Simulation summary

Within PBE+D3(BJ), InGaAl₂O₆ (R3, #146) is found to have an elastic constant C33 of 308.9 GPa, an elastic constant C44 of 96.37 GPa, a Poisson's ratio (Hill average) of 0.267, a longitudinal speed of sound in a polycrystal of 7.747 km/s, a transverse speed of sound in a polycrystal of 4.367 km/s and an elastic Debye temperature of 674.4 K. D022 ZrAl₃ was studied in DFT-PBEsol, where its density of states within about 0.2 eV of the Fermi level equals 0.348 states/eV per atom and its mean Fermi velocity equals 5.880 10⁵ m/s. Within DFT-PBE, Zn₆S₃SeTe₂ (P3m1, #156) (remark: doubtful: the gap is so narrow that the bands may be inverted) is found to have a hole mass (harmonic mean over directions) of 0.216 m_e. Within DFT-PBE, AgAlMo₂O₈ (P2, #3) (remark: doubtful) is found to have a hole mass (harmonic mean over directions) of 1.922 m_e. Within SCAN, K₂PbPBr (Cmmm, #65) is found to have a computed band gap of 0.0 eV. TaAsO₅ (Pnma, #62) (+1.2% shear strain between [100] and [001]) was studied in DFT-PBE, where its mean distance to the nearest neighbour equals 1.760 Å, its shortest distance from Ta to its first shell of neighbours equals 1.913 Å and its longest distance from Ta to its first shell of neighbours equals 2.045 Å. MgZn₂Se₃ (Immm, #71) was studied in DFT-PBEsol, where its volume equals 19 Å³ per atom. B₃AlP₄ (P4̄m2, #115) was studied in DFT-PBEsol, where its volume equals 14 Å³ per atom. Within PBE0@PBE, BeZn₃S₄ (P3m1, #156) (-1% biaxial strain in the (11-20) plane) is found to have a computed band gap of 4.6 eV. Within DFT-PBEsol, Tl₂MgZnH₆ (Fm3̄m, #225) is found to have a lattice constant a of 7.813 Å, a density of 7.027 g/cm³, a mean distance to the nearest neighbour of 2.054 Å, a shortest distance from Tl to its first shell of neighbours of 2.764 Å and a longest distance from Tl to its first shell of neighbours of 2.764 Å. TiGe₂O₆ (C222, #21) (at 5 GPa) was studied in PET-OMat-S (machine-learned potential), where its volume equals 17 Å³ per atom. Within GW (G0W0@PBE), rock salt PbSe (Fm3̄m, #225) (+1.6% uniaxial strain along [110]) is found to have a computed smallest direct gap of 0.456 eV. As measured, unstrained PbSe (rocksalt, Fm-3m) has a smallest direct gap of 0.29 eV (300 K). Within optB88-vdW, alpha-AuO₂F₆ (at 2 GPa) is found to have a volume of 12 Å³ per atom. Measurements on AuO2F6 (P-1) at ambient pressure find a volume of 13.27 Å³/atom (diffraction). Within PET-OMat-S (machine-learned potential), Al₄Hf₃C₆ (R3̄m, #166) (+0.75% biaxial strain in the (0001) plane) is found to have a volume of 12 Å³ per atom. Within AM05, Sn₅SSeTe₃ (I4mm, #107) (+3% biaxial strain in the (110) plane) is found to have a computed band gap of 0.2 eV. Hf₂Ta₃C₅ (C2/m, #12) was studied in DFT-PBE, where its volume equals 12 Å³ per atom.